DFT results

Crystal	Symmetry	System	Theory	Remark	Result	observed
ZrVSi₂	P2₁/m	-	PET-MAD-S 1.6 (machine-learned potential)	-	shear modulus (Hill average) 99.35 GPa; Young's modulus (Hill average) 244.3 GPa	-
zirconium disulphide	-	2D slab, uniaxially strained in-plane by +2.4%, normal to a shortest lattice vector	MACE-MPA-0 (machine-learned potential)	-	energy relative to the unstrained cell 4.708 meV/atom; uniaxial stress, positive in tension 1.563 N/m	-
WSeTe	-	2D slab	DFT-PBE	-	energy of formation -0.30 eV/atom	-
MoSSe	P3m1	-	DFT (LDA)	doubtful: it includes the strain energy of another functional's geometry	energy of formation -0.65 eV/atom	-
W4S3Se5	Pm	+2.4% shear strain between [010] and [001]	r²SCANh	-	calculated smallest direct gap 1.809 eV	-
Nb	Im-3m	-	revPBE	-	volume 18.4 Å³/atom	volume 18.56 Å³/atom (diffraction)
NiZrO₃	R-3	-	PBE+U	-	volume 11.7 Å³/atom	-
GaAlBN₃	P3m1	-	PET-OMAD-S (machine-learned potential)	-	shear modulus (Hill average) 100.7 GPa; Young's modulus (Hill average) 262.2 GPa; elastic constant C11 326.8 GPa; elastic constant C12 186.0 GPa; elastic constant C13 108.3 GPa; elastic constant C33 550.6 GPa	-
GeBi₂Te₄	-	2D slab	DFT-PBEsol	-	ionization energy 5.15 eV	-
ZrWO₅	Pmm2	-	PET-OMat-S (machine-learned potential)	-	lowest optical phonon at the zone centre (negative if imaginary) -142.1 cm⁻¹	-
In₃GaSb₄	P-43m	-	MACE-MPA-0+D3(BJ) (machine-learned potential)	-	volume 33.1 Å³/atom	-
Ge2Si3	Cm	at 1 GPa	GFN1-xTB (tight binding)	-	hole mass (harmonic mean over directions) 0.213 m_e	-
B1 barium monotelluride	-	-	DFT (LDA)	-	calculated band gap 1.28 eV	-
CoGe₂TeO₆	Fm-3m	-	DFT-PBE	doubtful	mean distance to the nearest neighbour 2.130 Å	-
Fe₇Ni	C2/m	under biaxial strain of -2% in the (001) plane	EAM (force field)	-	volume 11.2 Å³/atom	-
GeScSb3S7	P3m1	-1% uniaxial strain along [0001]	r²SCAN+rVV10	-	calculated band gap 0.75 eV	-